r²SCAN predicts that Hf$_{3}$BN$_{2}$ (space group Cmcm) has a phonon-limited resistivity at 300 K along the best direction in r2SCAN of 19.06 μΩ cm, a ratio of the highest to the lowest resistivity by direction in r2SCAN of 5.78, a phonon-limited resistivity at 77 K by Ziman's formula in r2SCAN of 3.38 μΩ cm, a rise of the phonon-limited resistivity with temperature at 300 K in r2SCAN of 0.426 % per K, a Drude lifetime of the electrons at 300 K in r2SCAN of 8.1 fs and a plasma energy in r2SCAN of 4.65 eV.

DD-r2SCANH with spin-orbit coupling gives KMgAsO4 (space group R-3) a calculated band gap of 8.31 eV.

r²SCAN gives a (11$\bar{2}$0)-oriented Ni$_{4}$Sc$_{3}$Y surface (space group R$\bar{3}$m) (no spin) a surface energy of 1.40 J/m2.

r2SCAN, from the elastic constants gives cubic CeO$_{2}$ a longitudinal sound speed of a polycrystal of 6.45 km/s, a shear sound speed of a polycrystal of 3.32 km/s and a Debye temperature from the elastic constants of 458 K. In experiments on CeO2 (Fm-3m), the longitudinal speed of sound is 6.357 km/s (cubic fluorite, ceramic, ultrasonic time of flight in Paris-Edinburgh press), the transverse speed of sound is 3.39 km/s (cubic fluorite, ceramic, ultrasonic time of flight in Paris-Edinburgh press) and the Debye temperature is 455 K (polycrystal, calorimetric, T^3 term of the heat capacity below 10 K).